Calculated properties

Ti₂NbSn (#40) by DFT (PBEsol) (remark: without LO-TO splitting) -> highest Γ-point phonon frequency 290 1/cm
Zr2PtGe, (010) film, about 8 Å thick (on the ordered crystal's own axes), with Au for the outermost Pt by DFT-LDA -> vacuum work function 3.70 eV
Ti₂Ni₂Al (#127) by SevenNet-l3i5 (machine-learned potential) (remark: without LO-TO splitting) -> highest Γ-point phonon frequency 320 1/cm
AgC₂S₂O₆F₆ (#2) by r2SCAN+rVV10 -> cell volume per atom 13.2 A^3/atom [observed: volume 13.86 Å³/atom (293 K, diffraction)]
Rb₂NbBr₂I₄ (#12), point defect Cl_I (3-fold site), 1 out of 16 by hybrid DFT (HSE06) -> DOS near E_F (about ±0.4 eV) 0.335 states/eV per atom
Nb6SeS (Pm-3) by PBEsol+DMFT -> largest screened d-shell local moment in the paramagnetic phase 0.033 Bohr magnetons, max. instantaneous d moment 1.719 Bohr magnetons, effective mass enhancement 1.089
Cu3In2 (P-3m1) by SevenNet-0 (machine-learned potential) -> lowest ω_opt(Γ) (< 0 if imaginary) 74.24 1/cm
CaGe₂O₅ (#55), point defect Si_Ge (5-fold site), 1 out of 8 by DFT (PBEsol) -> theoretical maximum bandgap in the neighbourhood of the Fermi energy 3.024 eV, theoretical HOMO-LUMO energy gap ΔE_HL 3.024 eV
Hf₂MoGa₅ (#139), point defect Ga_Hf⁰, 32 atoms per supercell by hybrid DFT (HSE06) -> DOS near E_F (about ±0.4 eV) 0.372 states/eV per atom
Pd₂Ni₂GeSi (#99) by HSE12 -> DOS near E_F (about ±0.4 eV) 0.118 states/eV per atom
TlSnCl3 (R-3), neutral Tl-on-Sn antisite, 30-atom cell by HISS -> theoretical maximum bandgap in the neighbourhood of the Fermi energy 1.413 eV, theoretical HOMO-LUMO energy gap ΔE_HL 0.911 eV, net spin magnetisation per cell 1 Bohr magnetons, highest spin magnetic moment among all atomic sites 0.311 Bohr magnetons
LaTlI, point defect Sc_La in a sheet, 1 out of 8 by HISS -> theoretical maximum bandgap in the neighbourhood of the Fermi energy 0.531 eV, theoretical HOMO-LUMO energy gap ΔE_HL 0.531 eV
YSc₂Al₃N₆ (#164), point defect P_N (next to 6 Al), 1 out of 24 by DFT-LDA -> theoretical HOMO-LUMO energy gap ΔE_HL 0.000 eV
Sc₂Pt₅Zn (#55), (1 0 0) surface, film thickness 8.3 Å by HSEsol -> vacuum work function 4.05 eV
InGaZnO₄ (#160), (11-20) surface, film thickness 6.6 Å by HSE06+D3(BJ) -> theoretical lowest direct bandgap 3.256 eV [observed: bulk InGaZnO4 (R-3m): band gap 3.5 eV (single crystal)]
Ba₂SrMg (#99), (1 1 0) surface, film thickness 12.0 Å by MACE-MPA-0 (machine-learned potential) -> surface energy per unit area 0.31 J/m^2
Zr₂Co₂Au (#127), (1 0 0) surface, film thickness 10.3 Å by DFT-LDA -> DOS near E_F (about ±0.2 eV) 1.104 states/eV per atom
TaRhCu2 (I-4m2), neutral Rh-on-Ta antisite, 36-atom cell by hybrid DFT (HSE06) -> DOS near E_F (about ±0.4 eV) 0.331 states/eV per atom
Ca8Y15PbO32 (R-3m) by B1WC -> theoretical maximum bandgap in the neighbourhood of the Fermi energy 2.647 eV, theoretical HOMO-LUMO energy gap ΔE_HL 1.224 eV, highest spin magnetic moment among all atomic sites 0.251 Bohr magnetons
La₇Bi₂SbN₂ (#139), point defect As_Bi, 1 out of 4 by DFT (r2SCAN) -> a 5.028 Å, lattice constant c 26.74 Å, mean dopant–neighbour distance over the 9 closest atoms 3.468 Å, relative change in volume per atom -1.774 %
Mg₂CdZnS₄ (#156), point defect Hg_Cd (site 2 of 2), 1 out of 6 by hybrid DFT (HSE06) -> theoretical maximum bandgap in the neighbourhood of the Fermi energy 2.597 eV, theoretical HOMO-LUMO energy gap ΔE_HL 2.597 eV
CaPdBi, thin film exposing the (100) face, ca. 11 Å thick, in the ordered crystal's own setting by DFT (PBEsol) -> a 4.715 Å, lattice parameter b 8.088 Å, ⟨d_NN⟩ 2.819 Å, thickness between the outermost atoms 10.96 Å
Co₂PtNi₂Al₅ (#123) by DFT (r2SCAN) -> ΔE_f -0.67 eV/atom
PdNiTe (#62), (0 1 0) surface, film thickness 5.6 Å by DFT (r2SCAN) -> surface energy per unit area 0.91 J/m^2